Calculated properties

VGeO4 [Cmmm] was studied in DFT (PBEsol), where its density of states within about 0.2 eV of the Fermi level equals 0.511 states/eV per atom, its spin polarisation near the Fermi level equals 90.03 % and its largest spin moment on one atom equals 0.764 μB.
Within DFT (r2SCAN), alpha-bismuth(III) oxide [P21/c] (-1.5% biaxial strain in the (010) plane) is found to have a volume of 16.4 Å³ per atom. In the lab, unstrained Bi2O3 (P21/c) shows a volume of 16.51 Å³/atom (diffraction).
Within RPBE, a 2D sheet of SnO (tin monoxide) is found to have a lowest optical phonon at the zone centre (negative if imaginary) of 98.72 cm⁻¹.
Within DFT (r2SCAN), IrTi3Si4 [Pm] (-2.25% uniaxial strain along [100]) is found to have a lattice constant a of 4.801 Å, a lattice constant b of 3.776 Å, a lattice constant c of 6.279 Å, a density of 6.540 g/cm³, a mean distance to the nearest neighbour of 2.453 Å and a shortest distance from Si to its first shell of neighbours of 2.402 Å.
CuSrOTe [Cmcm] was studied in DFT (PBEsol), where its density equals 5.492 g/cm³, its mean distance to the nearest neighbour equals 2.127 Å, its lattice constant a equals 3.874 Å, its lattice constant b equals 19.05 Å, its lattice constant c equals 4.831 Å and its mean distance from the Te site to its first shell of neighbours equals 2.479 Å.
Within DFT (r2SCAN), NbZrPbSnO6 [Imm2] (+3% uniaxial strain along [100]) is found to have a density of states within about 0.2 eV of the Fermi level of 0.245 states/eV per atom, an energy relative to the unstrained cell of 3.930 meV/atom and a uniaxial stress, positive in tension of 2.953 GPa.
TiZrHfN3 [P-3m1] (P-3m1 order with 33% unlike pairs) was studied in PET-OMAD-S (machine-learned potential), where its bulk modulus equals 249 GPa.
Within DFT (r2SCAN), In2Ge2O7 (indium germanate) [Fd-3m] (+1% biaxial strain in the (001) plane) is found to have a density of 6.874 g/cm³, a mean distance to the nearest neighbour of 1.956 Å, a shortest distance from In to its first shell of neighbours of 2.122 Å, a longest distance from In to its first shell of neighbours of 2.122 Å and a strain normal to the (001) plane of -0.630 %.
BaSrTi2O6 (BST50) [Fm-3m] (-1% uniaxial strain along [110]) was studied in DFT (r2SCAN), where its volume equals 12.3 Å³ per atom.
Within DFT (PBEsol), MoWSi2C4 [P3m1] is found to have a volume of 11.4 Å³ per atom.
Mo2S3Se [P21/m] (-1.2% biaxial strain in the (001) plane) was studied in GFN1-xTB (tight binding) (remark: doubtful: it relaxed to a cell whose proportions differ from the given one's by over 8%), where its volume equals 18.1 Å³ per atom.
Within DFT-LDA, ZrMoN2 [P-6m2] is found to have a volume of 10.5 Å³ per atom.
Within SevenNet-0+D3(BJ) (machine-learned potential), MoSeTe [R3m] is found to have a lowest optical phonon at the zone centre (negative if imaginary) of 95.68 cm⁻¹.
Within PBE+SOC, Pt3IrGe4 [Pm] (on the lattice of IrPt3Si4) is found to have a density of states within about 0.2 eV of the Fermi level of 0.247 states/eV per atom.
ZrSi3O8 [P3] (+1.6% uniaxial strain along [0001]) was studied in rigid-ion Morse (force field), where its volume equals 19.0 Å³ per atom.
Cd5SSe3Te [Imm2] was studied in DFT (r2SCAN), where its volume equals 29.3 Å³ per atom.
germanium-II was studied in GFN1-xTB (tight binding), where its lowest optical phonon at the zone centre (negative if imaginary) equals 76.36 cm⁻¹.
A sheet of BiInSTe2 was studied in DFT (PBE) (remark: doubtful), where its electron affinity equals 4.91 eV.
NbTaNa2O6 [Fm-3m] was studied in DFT (r2SCAN) (remark: doubtful), where its hole mass (harmonic mean over directions) equals 1.587 m_e.
Within DFT (PBE), a 2D sheet of PtSSe is found to have an ionization potential of 5.86 eV.
Within SCAN, Zr2HfSiO8 [Cm] (on the lattice of HfZr2TiO8) (remark: doubtful) is found to have a mean electron mass of 2.44 electron masses.
Within DFT (PBEsol), Hf3Sn3N8 [R3] is found to have a lowest optical phonon at the zone centre (negative if imaginary) of 58.29 cm⁻¹.
Within SCAN, Sn2In3Ni3 [Pm] is found to have a computed band gap of 0.00 eV.
Within DFT (PBE), NiCoRu2Si8 [C2/m] is found to have a volume of 14.1 Å³ per atom.
Within DFT (PBE), In2GaN3 [P-3m1] is found to have a volume of 11.9 Å³ per atom.
Sn5Ge4C [R3m] was studied in DFT (PBE), where its energy of formation equals 0.34 eV per atom.
Within DFT-LDA, BiKO2 [R-3m] is found to have a lowest optical phonon at the zone centre (negative if imaginary) of 80.86 cm⁻¹.
Within PBE+U, IrMnSr3O6 [R-3c] is found to have a net moment of 0.36 μB per atom.
AlInAsSb [R3m] (at 2 GPa) was studied in DFT (PBE), where its change in volume equals -3.667 %.
Within DFT (PBE), Ni2CoFeSi8 [Cm] is found to have a density of states within about 0.4 eV of the Fermi level of 0.307 states/eV per atom.
Mn5S8 [C2/m] was studied in DFT (PBE), where its energy of formation equals -0.68 eV per atom.
Within r²SCAN+rVV10, PbBaO2 [R-3m] is found to have a shear modulus (Hill average) of 15.13 GPa, a Young's modulus (Hill average) of 40.77 GPa, an elastic constant C11 of 50.59 GPa, an elastic constant C12 of 23.90 GPa, an elastic constant C13 of 37.26 GPa and an elastic constant C33 of 168.7 GPa.